Simulation summary

[DFT-PBE] RuTiS4 [Cmmm]: V/N = 18.7 Å3/atom
[DFT-r2SCAN] hafnium silicate (HfSiO4) [P-421m, #113]: a = 4.486 Å, c-axis lattice parameter = 5.957 Å, ρ = 7.495 g/cm3, average nearest-neighbor distance ⟨d_NN⟩ = 1.831 Å, shortest O–X distance (X in the first shell) = 1.778 Å, maximum first-shell O–neighbour separation r_max = 2.041 Å [lab value: HfSiO4 (hafnon (zircon type), I41/amd): density 6.97 g/cm³]
[DFT-HSE06] indium phosphide (InP) [P63mc, #186], on the lattice of InAs: calculated direct band gap = 0.702 eV [lab value: InP (P63mc): band gap 1.42 eV (nanostructure, 300 K, photoluminescence)]
[DFT (LDA)] CrW2CN2 [Imm2, #44] (remark: not the ground state; doubtful: it includes the strain energy of another functional's geometry): formation energy per atom = -0.26 eV per atom
[EAM (force field)] ordered W0.25Mo0.75 [R-3m, #166], +2.4% uniaxial strain along [1-100]: energy relative to the unstrained structure = 9.025 meV atom⁻¹, longitudinal stress in uniaxial tension (+) or compression (−) = 7.550 GPa
[DFT-PBE] PtMoS4 [Imma, #74]: near-Fermi-level density of states (DOS, window half-width ≈ 0.4 eV) = 0.566 states/eV per atom
[DFT-PBE] Cs2ZrF4Br2 [P4/mmm, #123], -1% uniaxial strain along [001]: V/N = 27.7 Å3/atom
[DFT-PBE] ordered Hf0.5Ti0.5B [Pmc21, #26]: V/N = 11.9 Å3/atom
[DFT-r2SCAN] VMnFe4 [P-6m2], +3% biaxial strain in the (0001) plane (remark: doubtful: the average over energy may be far from the value at the Fermi level itself, and can even change the other way): near-Fermi-level density of states (DOS, window half-width ≈ 0.4 eV) = 0.669 states/eV per atom, spin polarisation near the Fermi level = -21.94 %
[SevenNet-0 (machine-learned potential)] MgCuO2 [Pmn21, #31] (remark: without LO-TO splitting): highest Γ-point phonon frequency = 508 cm-1
[MACE-MPA-0 (machine-learned potential)] LaAlO3 [P3m1] (remark: doubtful: the cell is unstable against strain in DFT): elastic tensor component C11 = 146.2 GPa, elastic tensor component C12 = 106.6 GPa, elastic tensor component C13 = 28.78 GPa, elastic tensor component C33 = 24.29 GPa, elastic tensor component C44 = 31.82 GPa
[DFT-r2SCAN] Pt8GeSi7 [Pm], -0.75% biaxial strain in the (010) plane: near-Fermi-level density of states (DOS, window half-width ≈ 0.4 eV) = 0.232 states/eV per atom, energy relative to the unstrained structure = 1.563 meV atom⁻¹, direction-averaged in-plane stress σ_ip (positive for tension) = -1.891 GPa